Simulation summary

formula & space group & case & theory & remark & result & experiment \\
\hline
GaAlN2 & P2/m & - & GW (G0W0 from HSE06) & - & calculated minimum direct band gap 4.280 eV & - \\
AuLa2Ge & Amm2 & - & HISS & - & density of states within about 0.2 eV of the Fermi energy 0.594 states/eV per atom; average band velocity magnitude at EF 3.330 10⁵ m/s & - \\
Hf3C2F & P-3m1 & - & SevenNet-0 (machine-learned potential) & - & C44 90.10 GPa; Voigt-Reuss-Hill Poisson ratio ν_VRH 0.318; polycrystalline longitudinal sound velocity 5.107 km/s; vt (polycrystal) 2.638 km/s; Debye temperature from elastic constants 380.4 K & - \\
CsNa2Sb & R3m & - & DFT-HSE06 & doubtful: it includes the strain energy of another functional's geometry & enthalpy of formation -0.46 eV per atom & - \\
SrBaSe2O6 & R-3 & - & r2SCAN+D3(BJ) & - & enthalpy of formation -2.00 eV per atom & - \\
Zn2Pb3Se5 & R3m & - & r2SCAN+rVV10 & - & lowest zone-center optical phonon frequency (negative if imaginary) 20.62 cm⁻¹ & - \\
Sn3InLu2O6 & C2/m & under biaxial strain of -3% in the (010) plane & N12 & - & density of states within about 0.4 eV of the Fermi energy 0.130 states/eV per atom; ⟨σ∥⟩ (tension positive) -7.105 GPa & - \\
AuMnSc2C & P4/mmm & pressurized to 2 GPa & MACE-MPA-0 (machine-learned potential) & not the ground state; without LO-TO splitting & highest phonon wavenumber at q = 0 (without LO–TO splitting) 583 cm⁻¹ & - \\
Ag5Ba & F-43m & - & DFT-PBEsol & without LO-TO splitting & highest phonon wavenumber at q = 0 (without LO–TO splitting) 208 cm⁻¹ & - \\
ordered Mg0.5Zn0.5O & R3m & -4.5% axial strain in the [11-20] direction & DFT-PBEsol & - & lowest zone-center optical phonon frequency (negative if imaginary) 97.81 cm⁻¹; average lattice thermal conductivity at 300 K 39.79 W/(m K); basal-plane (⊥ c) lattice thermal conductivity at T = 300 K 45.18 W/(m K); c-axis component of the lattice thermal conductivity tensor at 300 K 29.02 W/(m K); mean phonon thermal conductivity κph at 300 K, excluding phonon-isotope scattering 43.16 W/(m K) & - \\
ZrTi2Ag3Zn3In3 & Cmm2 & - & MACE-MPA-0 (machine-learned potential) & - & vt (polycrystal) 1.910 km/s; Debye temperature from elastic constants 242.7 K & - \\
CrRbSe2 & R3m & - & HISS & - & largest single-site spin moment (m_max) 3.254 μB & - \\
HgRuMo & I4mm & - & HSE12s & - & C13 123.2 GPa; C33 208.6 GPa; C44 75.32 GPa; Voigt-Reuss-Hill Poisson ratio ν_VRH 0.286; polycrystalline longitudinal sound velocity 4.520 km/s; vt (polycrystal) 2.475 km/s & - \\
Al4P2AsSb & I-4 & - & r2SCANh & - & calculated minimum direct band gap 1.969 eV & - \\
W7Cr2V3 & Immm & under biaxial strain of +1.2% in the (100) plane & DFT-r2SCAN & - & lowest zone-center optical phonon frequency (negative if imaginary) 118.5 cm⁻¹ & - \\
AlCo3Mn2 & Cmmm & - & DFT-HSE06 & doubtful; without LO-TO splitting & highest phonon wavenumber at q = 0 (without LO–TO splitting) 325 cm⁻¹ & - \\
In2GaPAs2 & P3m1 & - & WC & doubtful: it includes the strain energy of another functional's geometry & enthalpy of formation -0.23 eV per atom & - \\
Al2RhTi & P4/mmm & - & DFT-r2SCAN & - & density of states within about 0.2 eV of the Fermi energy 0.633 states/eV per atom; average band velocity magnitude at EF 3.604 10⁵ m/s; shear modulus (VRH average) 84.35 GPa; isotropic Young's modulus in the Voigt–Reuss–Hill (VRH) scheme 213.6 GPa; C11 267.4 GPa; C12 80.17 GPa & - \\
Y3GaN & Pm-3m & +1.6% uniaxial strain along [001] & DFT-PBEsol & - & density of states within about 0.2 eV of the Fermi energy 0.361 states/eV per atom; intraband plasma frequency ωp (isotropic average) 3.221 eV; intraband plasma energy for polarisation parallel to the basal plane 3.198 eV; c-axis unscreened plasma energy 3.267 eV; mean ρ0 × λ over crystal directions 22.56 10⁻¹⁶ Ω m²; ρλ figure of merit for basal-plane transport 22.93 10⁻¹⁶ Ω m² & - \\
Ga2MnSO3 & P1 & - & DFT-PBEsol & not the ground state & cell volume per atom 14.9 Å³ per atom & - \\
TaHfB2 & Amm2 & - & DFT-r2SCAN & - & density of states within about 0.2 eV of the Fermi energy 0.290 states/eV per atom; average band velocity magnitude at EF 6.124 10⁵ m/s; intraband plasma frequency ωp (isotropic average) 5.078 eV; mean ρ0 × λ over crystal directions 12.48 10⁻¹⁶ Ω m² & - \\
Sr2GaTaO6 & C2/m & - & DFT-HSE06 & - & cell volume per atom 12.2 Å³ per atom & Sr2GaTaO6 (I4/m): volume 12.27 Å³/atom (298 K, diffraction) \\
Rh2Ir7 & P-31m & - & DFT-r2SCAN & - & unit-cell edge length a 4.697 angstrom; cell length c 6.638 angstrom; ρ 20.31 g/cm3; mean distance to the closest neighbouring atom 2.703 angstrom & - \\
AlGaAg2O4 & Pmma & - & DFT-r2SCAN & - & lowest zone-center optical phonon frequency (negative if imaginary) 38.71 cm⁻¹ & - \\
Sn3Pb3Se2Te4 & C2/m & - & DFT-r2SCAN & without LO-TO splitting & highest phonon wavenumber at q = 0 (without LO–TO splitting) 125 cm⁻¹ & - \\
1T-tin diselenide & - & - & PET-OMat-S+D3(BJ) (machine-learned potential) & - & cell volume per atom 25.7 Å³ per atom & volume 25.73 Å³/atom (diffraction) \\
ordered Sn0.75Ge0.25Se & Pm & -0.75% axial strain in the [010] direction & r2SCAN+rVV10 & - & cell volume per atom 26.4 Å³ per atom & - \\
Cu7Ge & Fm-3m & - & DFT-HSE06 & - & lowest zone-center optical phonon frequency (negative if imaginary) 94.66 cm⁻¹ & - \\
Al2InScN4 & C2/m & under biaxial strain of +2% in the (001) plane & DFT-HSE06 & - & calculated energy gap 3.09 eV & - \\
Ti3W6Al2Ta & Imm2 & - & vdW-DF & doubtful: it includes the strain energy of another functional's geometry & enthalpy of formation -0.06 eV per atom & - \\
ZnPbSe2 & Pmn21 & - & evGW@r2SCAN & - & calculated minimum direct band gap 2.446 eV & - \\
BaRh2Ge2 & I4/mmm & on the lattice of BaAg2Ge2 & BEEF-vdW & - & density of states within about 0.2 eV of the Fermi energy 0.896 states/eV per atom & - \\